DFT results

AgInTe2 (I-42d), Mn substituting for Ag, 1 in 8 by HSE06 (remark: doubtful: the moment doesn't fit the electron count, so bands are partly filled on this k-mesh) → calculated widest gap near the Fermi level 0.879 eV, calculated gap between filled and empty levels 0.000 eV, net spin moment of the cell 4.5 μB, largest spin moment on one atom 4.590 μB; vs experiment: undoped AgInTe2 (chalcopyrite, I-42d): band gap = 0.96 eV
CdI2-type SiS₂, selenium atom occupying a sulfur lattice site, site fraction 1/36 by HSE12 → calculated widest gap near the Fermi level 2.365 eV, calculated gap between filled and empty levels 2.365 eV
MgSn2O5 (Cmc21), neutral Sn vacancy (site 2 of 2), 32-atom cell by HSE06 → calculated widest gap near the Fermi level 2.713 eV, calculated gap between filled and empty levels 2.713 eV, net spin moment of the cell 2 μB, largest spin moment on one atom 0.554 μB
β-KP₂SbSe₆ (P2₁, No. 4), strontium atom occupying a potassium lattice site, site fraction 1/4 by HSE06 → calculated widest gap near the Fermi level 1.296 eV, calculated gap between filled and empty levels 0.904 eV, net spin moment of the cell 1 μB, largest spin moment on one atom 0.337 μB
NiB₂SiO₆ (R3̄, No. 148), bismuth atom occupying a nickel lattice site, site fraction 1/7 by r2SCAN+rVV10 → calculated widest gap near the Fermi level 2.923 eV, calculated gap between filled and empty levels 0.000 eV
SiO₂ (P1, No. 1) by r2SCAN → calculated widest gap near the Fermi level 6.487 eV, calculated gap between filled and empty levels 6.487 eV; vs experiment: SiO2 (amorphous, fused silica): band gap = 9.0 eV (298 K)
kesterite Cu2ZnGeS4 (I-4), Be substituting for Zn, 1 in 4 by r2SCAN → calculated widest gap near the Fermi level 1.132 eV, calculated gap between filled and empty levels 1.132 eV; vs experiment: undoped Cu2ZnGeS4 (I-4): band gap = 2.25 eV (single crystal, spectroscopic ellipsometry at room temperature)
SrCuNiF₆ (C2, No. 5), neutral interstitial fluorine, 27-atom simulation cell by HSE06 (remark: doubtful) → calculated widest gap near the Fermi level 2.282 eV